Tb$_2$Rh$_3$Si$_5$ (C2/c) by r²SCAN (remark: 4f moments left out) => total magnetic moment per atom 0.0 μB per atom
GaAs, doped with 10^20.3 cm⁻³ Zn, grown at 900 °C with anion share 0.65 by VASP (PBEsol with hybrid band edges) (remark: in holes, at the solubility limit) => log10 doping limit (cm⁻³) 20.19
MoS2: monolayer MoS2 with 1 H added and 3 Mo removed, structure 7ebf5e by our DFT code (PBEsol) => energy relative to the starting structure -1.87 eV
lithium phosphide (Fm-3m), compare: structure by GGA-PBE => V$_{atom}$ (PBE) 13.07 Å³/atom, energy of formation calculated with the PBE functional -0.688 eV/atom; vs experimental value: Li3P (P63/mmc): volume 14.63 Å³/atom (167 K, diffraction)
Ba$_2$YFeO$_6$ (Fm-3m) by r2SCAN+U => ρ 6.21 g cm⁻³
rocksalt strontium telluride by r2SCAN+rVV10 => atomic volume 37 Å³/atom
Sr$_3$GaN$_3$ (P6$_3$/m) by r²SCAN => atomic volume 19 Å³/atom; vs experimental value: volume 19.25 Å³/atom (235 K, diffraction)
CaMgF$_4$ (I4$_1$/a) by r²SCAN => formation enthalpy -4.0 eV/atom
(01-12) zinc hexafluorostannate surface (R-3) by rev-vdW-DF2 => surface energy per unit area 0.4 J/m^2
WSe$_2$ with 10^19.6 niobium dopant atoms per cubic centimetre, synthesized at 1100 °C with the anion share set to 0.3 by VASP (PBEsol) => log10 of the hole concentration in cm⁻³ 19.60, acceptor transition level relative to the VBM 0.0789 eV, log10 of the solid solubility limit in atoms/cm³ 21.23, dopant supersaturation -0.926 eV
Ba2PdAu (P21/m), (210) surface by r²SCAN => vacuum work function 2.4 eV
magnesium-doped CuAlO$_2$ containing 50 mol% CuGaO$_2$, with a dopant concentration of 10^20.5 cm⁻³, after growth in 10^−2 bar of hydrogen at 950 °C, copper share 1 and anion share 0.6 followed by annealing at 600 °C by our DFT code (r2SCAN) (remark: hydrogen from H2 or its compound with the anion, whichever gives it the lower chemical potential; in holes, at the solubility limit) => log10 doping limit (cm⁻³) 20.99